Formula & Symmetry & System & Functional & Remark & Result & experimental value \\
\hline
NiCu2PtSi4 & No. 6 & - & PBE & - & mean density of states in a window of roughly ±0.2 eV centred on E_F 0.342 states/eV per atom & - \\
CaFe2TiO6 & R3 & - & MACE-MPA-0 (machine-learned potential) & - & C44 55.15 GPa; isotropic Poisson ratio (VRH) 0.329; longitudinal wave velocity of the polycrystalline aggregate 7.404 km/s; polycrystalline shear wave velocity 3.741 km/s; elastic Debye temperature θ_D 554.5 K & - \\
K2SeBr6 & Fm-3m & at 1 GPa & HSE06@PBE & - & theoretical smallest valence-to-conduction band gap at the same k-point 2.930 eV & - \\
Rb2Cs2PCl & R-3m & - & PBE & - & K_0 8 GPa & - \\
NiPtRu2Ge4 & No. 6 & uniaxially strained by +1% along [100] & PBEsol & - & length of lattice vector a 5.790 angstrom; b-axis length 3.187 angstrom; c 12.70 angstrom; theoretical density 10.58 g/cc; mean NN distance 2.433 angstrom; min. Pt–1NN distance 2.471 angstrom & - \\
NbTiSiGe & No. 25 & -1% (001) biaxial strain & r²SCAN & - & length of lattice vector a 3.549 angstrom; b-axis length 7.505 angstrom; c 4.697 angstrom; theoretical density 6.410 g/cc; mean NN distance 2.580 angstrom; min. Nb–1NN distance 2.556 angstrom & - \\
SnHfO4 & No. 65 & strained +1.5% in shear between [010] and [001] & GW (G₀W₀@LDA) & - & theoretical band gap 4.25 eV & - \\
ordered Sn0.25Ge0.25Si0.5O2 & No. 6 & uniaxially strained by +0.8% along [001] & PBEsol & - & hole effective mass (harmonic mean over directions) 1.411 m_0; elastic strain energy 0.360 meV/atom; applied uniaxial stress (σ > 0 for tension) 1.719 GPa & - \\
brucite MgH2O2 & - & - & LDA & - & effective mass of electrons 0.43 m_0 & - \\
SnPtSe4 & - & sheet, +0.5% biaxial strain in its plane & PBEsol & - & mean NN distance 2.542 angstrom; distance between the outermost atomic planes 2.984 angstrom; min. Pt–1NN distance 2.511 angstrom; maximum distance from Pt to its first-shell neighbors 2.513 angstrom & - \\
GePb5 & No. 156 & - & PET-OMat-S (machine-learned potential) & - & volume per atom 40.0 Å³ per atom & - \\
YTaO4 (yttrium tantalate) & No. 31 & - & PBEsol & - & volume per atom 21.7 Å³ per atom & YTaO4 (P2/c): volume 12.22 Å³/atom (diffraction) \\
Bi2AuCuS4 & Pm & -1.5% biaxial strain in the (001) plane & PBEsol & - & elastic strain energy 3.492 meV/atom; average in-plane normal stress (+ tensile, − compressive) -1.611 GPa & - \\
SnTi2 & No. 194 & -0.5% (0001) biaxial strain & PET-OMat-S (machine-learned potential) & - & elastic strain energy 0.865 meV/atom; average in-plane normal stress (+ tensile, − compressive) -1.524 GPa & - \\
rock-salt ZnO & Fm-3m & - & PBEsol & doubtful & C11 259.4 GPa; C12 154.2 GPa & - \\
CdSnO3 & C2/m & - & PBEsol & - & shortest interatomic distance involving Sn 1.963 angstrom & - \\
ScLuCaTe2Se2 & No. 10 & - & PET-OMat-S (machine-learned potential) & without LO-TO splitting & highest phonon wavenumber at q = 0 (without LO–TO splitting) 233 cm^-1 & - \\
IrRu & No. 187 & - & LDA & - & theoretical band gap 0.00 eV & - \\
InCuCs2I6 & No. 225 & at 1 gigapascals & r²SCAN & without LO-TO splitting & highest phonon wavenumber at q = 0 (without LO–TO splitting) 133 cm^-1 & - \\
CoCdO2 & No. 55 & - & r²SCAN & - & maximum site-projected spin moment 2.550 μB & - \\
SnMgO2 & No. 74 & - & PBE+D3(BJ) & - & theoretical density 4.429 g/cc; mean NN distance 2.058 angstrom; length of lattice vector a 5.530 angstrom; b-axis length 5.578 angstrom; c 8.509 angstrom; ⟨d_NN⟩ (Mg site, 4-fold coordination) 2.003 angstrom & - \\
V4CN3 & Pm-3m & at 7.5 GPa & revPBE & - & volume per atom 8.7 Å³ per atom & - \\
PtRuO4 & No. 65 & uniaxially strained by +1.5% along [010] & PBEsol & - & volume per atom 10.7 Å³ per atom & - \\
LiGaO2 & P4/mmm & +0.8% uniaxial strain along [001] & LDA & - & volume per atom 8.0 Å³ per atom & unstrained LiGaO2 (Pna21): volume 10.75 Å³/atom (diffraction) \\